{"compound": "D022 VPt3", "space_group": "I4/mmm", "expt.": "saturation moment per atom 0.025 μB (4.2 K, high-field magnetization to 150 kOe)", "method": "r²SCAN-L", "net magnetization [μ_B/atom]": 0.21}